With r2SCAN meta-GGA, we obtain for the (114) Ga2 Mn5 Si1 surface [I4/mmm] (slab: large) an E_ads(H) from r2SCAN of -0.77 eV, an E_ads(N) from r2SCAN of -0.69 eV and a r2SCAN adsorption energy of H relative to that of N of -0.08 eV.

Calculations on Bi2 O2 Se1 [I4/mmm] with r2SCAN meta-GGA yield an ε_elec from r2SCAN of 10.90. When it is measured, the electronic permittivity is 13.3 (single crystal, in the basal plane, infrared reflectivity fit).

Calculations on NaCu2S2 [P-3m1] with r2SCAN meta-GGA yield a V/N of 17.0 Å³ per atom.

With r2SCAN meta-GGA, we obtain for alpha-MoO3 [Pnma] a V/N of 13.0 Å³ per atom. Experimentally, it has a volume of 12.68 Å³/atom (diffraction).

Calculations on CaGe2B2O8 [Pnma] with the study of doping limits (r2SCAN, against HSE06's band edges) yield an n-type dopability limit below the conduction-band minimum (CBM) of 1.72 eV and a p-type pinning energy relative to the VBM of 1.72 eV.

Calculations on Ge1 Te2 [P-3m1] with vdW-DF-cx yield a theoretical density of 6.70 g/cm^3, a signed distance to the hull of all other phases (positive above) of 67 meV per atom and a density of states at the Fermi level of 0.56 per eV per atom.

Calculations on B_i in Fe4 Ge8 Ho1 O28 Y3 [P1] with r2SCAN+U (remark: with the framework broken) yield a binding energy (BE) of one additional B atom of 1.70 eV.

Calculations on Mo1 Se2 [P6_3/mmc] with HSE06+D3 yield a theoretical energy band gap of 1.12 eV. In experiments on it, the band gap is 1.2 eV (single crystal, optical absorption).

Calculations on Y2MoO6 [C2/c] with r2SCAN+U yield a K0 of 127 GPa.

Calculations on chalcopyrite CdGeP2 [I-42d] with HSE06 hybrid DFT yield a theoretical Eg^dir of 1.67 eV. When it is measured, the band gap is 1.8 eV.

Calculations on orthorhombic MgSiN2 [Pna2_1] with the study of doping limits (r2SCAN+rVV10, against HSE06's band edges) yield a p-type pinning energy relative to the VBM of 0.64 eV, an n-type dopability limit below the conduction-band minimum (CBM) of 0.84 eV and a lower of the two doping limits, each measured into the gap from its band edge of 0.64 eV.

Calculations on Bi2 Cu1 Fe1 O6 [R3] with HSE06 hybrid DFT yield a theoretical Eg^dir of 1.71 eV, a theoretical density of 8.71 g/cm^3 and a signed distance to the hull of all other phases (positive above) of 116 meV per atom.

Calculations on the (0001) alpha2-Ti3Al surface with r2SCAN meta-GGA (remark: on (0001), with the saddle 0.87 eV below the gas) yield a dissociative adsorption barrier of gas-phase H2O (r2SCAN) of 0.00 eV.

With r2SCAN meta-GGA, we obtain for the (02-21) In2 Te1 surface [P-3m1] a WF of 3.79 eV.

With r2SCAN meta-GGA, we obtain for N2 Sm1 Ta1 [Pnma] a theoretical density of 11.38 g/cm^3, a signed distance to the hull of all other phases (positive above) of -8 meV per atom and a density of states at the Fermi level of 0.20 per eV per atom.

Calculations on N6 Sc5 Ti1 [C2/m] with revTPSS yield a theoretical density of 4.50 g/cm^3 and a density of states at the Fermi level of 0.14 per eV per atom.